{"compound": "CdSiO3 (cadmium metasilicate)", "space_group": "R32", "observed": "CdSiO3 (P21/c): volume 12.62 Å³/atom (293 K, diffraction)", "method": "WC", "average volume per atom [A^3/atom]": 10.3}
{"compound": "TiSiC2", "space_group": "R3m", "system": "-0.8% uniaxial strain along [0001]", "method": "r2SCAN+D3(BJ)-ATM", "average electron effective mass [m_e]": 0.80}
{"compound": "MoZrN2", "space_group": "R-3m", "method": "SevenNet-l3i5 (machine-learned potential)", "C44 [GPa]": 91.27}
{"compound": "ZrNbCN", "space_group": "P4mm", "system": "-1.5% biaxial strain in the (001) plane", "method": "PET-OMAD-S (machine-learned potential)", "average volume per atom [A^3/atom]": 11.2}
{"compound": "delafossite ScAgO2", "space_group": "R-3m", "method": "DFT (PBEsol)", "average electron effective mass [m_e]": 0.58}
{"compound": "protoenstatite (magnesium metasilicate)", "observed": "MgSiO3 (enstatite, Pbca): band gap 8.8 eV (300 K, normal-incidence specular reflectance)", "method": "DFT-LDA", "calculated Eg^dir [eV]": 4.770}
{"compound": "Cu2AgCo", "space_group": "R3m", "method": "DFT (PBEsol)", "formation energy from the elements [eV per atom]": 0.23}
{"compound": "Ga5Mg", "space_group": "P-6m2", "method": "revTPSS", "DOS near EF (about ±0.2 eV) [states/eV per atom]": 0.396}
{"compound": "TaPO5", "space_group": "C2/c", "observed": "TaPO5 (P21/c): volume 14.08 Å³/atom (diffraction)", "method": "DFT (PBEsol)", "average volume per atom [A^3/atom]": 12.9}
{"compound": "SnHgSeTe", "space_group": "Pmm2", "system": "-2% uniaxial strain along [001]", "method": "SCAN", "average volume per atom [A^3/atom]": 28.2}
{"compound": "Tl2O (thallium(I) oxide)", "system": "2D form, -3% biaxial strain in its plane", "method": "HSE06@PBE", "calculated band gap Eg [eV]": 1.25}
{"compound": "Ga3In2P5", "space_group": "R3m", "system": "-2.25% biaxial strain in the (0001) plane, other dimensions held", "method": "DFT (PBEsol)", "mean NN distance [angstrom]": 2.361, "minimum first-shell distance around In [angstrom]": 2.455, "longest In–neighbour distance in the first coordination sphere [angstrom]": 2.514}
{"compound": "rutile (titanium dioxide)", "system": "-1.6% uniaxial strain along [001]", "observed": "unstrained TiO2 (anatase, I41/amd): electron mass 1 m_e (single crystal)", "method": "DFT (PBE)", "remark": "doubtful", "average electron effective mass [m_e]": 0.84}
{"compound": "Co4HfZrSi4", "space_group": "Cmmm", "system": "-1.5% biaxial strain in the (001) plane", "method": "PET-OMat-S (machine-learned potential)", "strain-induced change in total energy [meV/atom]": 7.343, "average in-plane stress (tensile positive) [GPa]": -5.956}
{"compound": "MgBaOS", "space_group": "Cmcm", "method": "MACE-MPA-0 (machine-learned potential)", "B0 [GPa]": 54}
{"compound": "half-Heusler MnIrSb", "system": "+1.5% biaxial strain in the (111) plane", "method": "DFT (PBEsol)", "average volume per atom [A^3/atom]": 18.5}
{"compound": "In4S3Se3", "space_group": "R32", "method": "PET-MAD-S 1.6 (machine-learned potential)", "remark": "without LO-TO splitting", "highest-frequency Γ mode without LO–TO splitting [cm^-1]": 292}
{"compound": "CdS (cadmium sulphide)", "space_group": "P63mc", "observed": "CdS (F-43m): volume 24.81 Å³/atom (diffraction)", "method": "PET-MAD-S 1.6 (machine-learned potential)", "average volume per atom [A^3/atom]": 25.4}
{"compound": "Zn3Cd2MgO6", "space_group": "Cm", "system": "-1.5% uniaxial strain along [001]", "method": "MACE-MPA-0 (machine-learned potential)", "strain-induced change in total energy [meV/atom]": 0.733, "tension-positive uniaxial stress [GPa]": -1.114}
{"compound": "TiLa2O5", "space_group": "Pnma", "system": "-2% uniaxial strain along [100]", "method": "MS2", "calculated band gap Eg [eV]": 3.77}
{"compound": "LiRb2Te3", "space_group": "Cmcm", "method": "DFT (PBEsol)", "volumetric mass density [g/cm^3]": 3.779, "mean NN distance [angstrom]": 3.116, "length of lattice vector a [angstrom]": 15.57, "lattice parameter b [angstrom]": 10.30, "c-axis lattice parameter [angstrom]": 6.146, "average nearest-neighbor distance at the 6-coordinate Rb site [angstrom]": 3.648}
{"compound": "Cs2SiF6 (cesium fluorosilicate)", "space_group": "Fm-3m", "system": "+2% uniaxial strain along [111]", "observed": "unstrained Cs2SiF6 (Fm-3m): a = 8.89 Å", "method": "DFT (PBEsol)", "length of lattice vector a [angstrom]": 8.874, "volumetric mass density [g/cm^3]": 3.879, "mean NN distance [angstrom]": 2.030, "minimum first-shell distance around F [angstrom]": 1.708, "longest F–neighbour distance in the first coordination sphere [angstrom]": 1.708, "strain averaged over the two transverse directions [%]": -0.622}
{"compound": "rock-salt TiN", "space_group": "Fm-3m", "system": "-2% biaxial strain in the (001) plane", "method": "PET-OMAD-S (machine-learned potential)", "strain-induced change in total energy [meV/atom]": 16.35, "average in-plane stress (tensile positive) [GPa]": -14.67}
{"compound": "ZrSSe", "system": "2D form", "method": "SCAN", "ionization potential (IP) [eV]": 6.87}